First-principles data

We ran HSE06 hybrid DFT on β-MoB (-1.6% biaxial strain in the (001) plane) and found that its calculated energy gap is 0.00 eV. In the lab, unstrained MoB (β, Cmcm) shows a band gap of 0 eV (metallic, no gap). We ran r2SCAN meta-GGA on monoclinic PbThK2SeS3 (Pm) and found that its directionally averaged hole effective mass (harmonic mean) is 0.683 m_e. We ran r2SCAN meta-GGA on Cu6SnWSeS7 (R3m) and found that its directionally averaged hole effective mass (harmonic mean) is 0.452 m_e, its maximum phonon frequency at Γ (simulation cell) is 438.2 cm⁻¹ and its excess enthalpy over a mechanical mixture of F-43m Cu6SnWSe8 and F-43m Cu6SnWS8 is 0.553 meV/atom. When monoclinic calcium iron copper oxide Ca3Fe2CuO6 (C2/m) is calculated with DFT (PBEsol), the magnetic moment is 0.47 μB per atom. We ran DFT (PBEsol) on orthorhombic Ge2SiN4 (Imma) (-2.25% biaxial strain in the (001) plane) and found that its total energy per atom referenced to zero strain is 14.14 meV/atom and its half-trace of the in-plane stress tensor (compression negative) is -11.11 GPa. When Mn2Ge (P63/mmc) (+4.5% shear strain between [0001] and [11-20]) is calculated with HSE06 hybrid DFT (remark: doubtful), the total energy per atom referenced to zero strain is 2.705 meV/atom and the shear stress τ is 1.092 GPa. We ran DFT (PBEsol) on hexagonal intermetallic Mg4IrPtIn2 (P-6m2) and found that its C33 is 146.4 GPa, its C44 is 24.15 GPa, its isotropic Poisson ratio (VRH) is 0.346, its speed of sound (longitudinal, polycrystalline) is 4.166 km/s, its shear sound speed (polycrystalline) is 2.022 km/s and its ΘD (elastic) is 252.6 K. We ran r2SCAN+D3(BJ) on trigonal Mo3ReS4Se2Te2 (P3m1) and found that its mean atomic volume is 20.4 Å3/atom. When trigonal potassium lead tin arsenide K2PbSnAs2 (P3m1) is calculated with DFT-LDA, the lowest zone-center optical phonon frequency (negative if imaginary) is 35.73 cm⁻¹. When tetragonal intermetallic TiNb5W2Al4 (I4mm) (+2.4% shear strain between [110] and [001]) is calculated with r2SCAN meta-GGA, the average distance from each atom to its closest neighbor is 2.767 angstrom, the min. Ti–1NN distance is 2.770 angstrom and the distance from titanium to the furthest atom in its first coordination sphere is 3.355 angstrom. When hexagonal ordered Mo0.75W0.25N (P-6m2) (-1.6% uniaxial strain along [11-20]) is calculated with HSE06 hybrid DFT, the mean atomic volume is 9.8 Å3/atom. We ran DFT (PBEsol) on orthorhombic CuZnPt2Ba4Sb4 (Imm2) and found that its E_f is -0.85 eV atom⁻¹. When Si2STe3 (Cm) is calculated with r2SCAN+D3(BJ), the mean atomic volume is 33.0 Å3/atom. When Cd3Hg3Se5Te (P3m1) is calculated with PET-MAD-S 1.6 (machine-learned potential) (remark: without LO-TO splitting), the maximum zone-center phonon frequency (no LO-TO splitting) is 185 cm⁻¹. We ran PET-OMAD-S (machine-learned potential) on monoclinic intermetallic Sc4HfTiIr6 (C2/m) and found that its mean atomic volume is 16.1 Å3/atom. We ran HSE06 hybrid DFT on trigonal intermetallic Rh3CoGa2 (P-3m1) and found that its E_f is -0.83 eV atom⁻¹. We ran PET-OMAD-S (machine-learned potential) on Pb2SnS2Te (P-3m1) (+1.2% uniaxial strain along [0001]) and found that its total energy per atom referenced to zero strain is 0.479 meV/atom and its uniaxial stress σ (positive in tension) is 0.484 GPa. We ran r2SCAN meta-GGA on hexagonal ordered Hf0.5Zr0.5B2 (P6/mmm) and found that its phonon resistivity ρph perpendicular to c at T = 300 K is 4.803 micro-ohm cm, its EPC constant λ is 0.131 and its mean free path le of conduction electrons at 300 K is 45.90 nm. We ran r2SCAN+D4 on rhombohedral ZnBaS2O8 (R-3) and found that its average electron effective mass is 0.53 m_e. We ran HSE06 hybrid DFT on LiFeZr2O6 (R3) and found that its mean atomic volume is 11.5 Å3/atom. When cubic cesium silver bismuth bromide Cs2AgBiBr6 (Fm-3m) is calculated with HSEsol, the calculated direct band gap is 3.156 eV. In the lab, Cs2AgBiBr6 (Fm-3m) shows a smallest direct gap of 2.5 eV (film, optical absorption). When rhombohedral Zn2Cd2SeTe3 (R3m) is calculated with B3PW91, the calculated energy gap is 1.66 eV. When MgCd2ZnS3O (Pm) is calculated with HSE06 hybrid DFT, the mean atomic volume is 20.6 Å3/atom. When tetragonal intermetallic FePtNi (I4mm) (+2.4% biaxial strain in the (110) plane) is calculated with r2SCAN meta-GGA, the relative change in the (110) interplanar spacing is -3.054 %.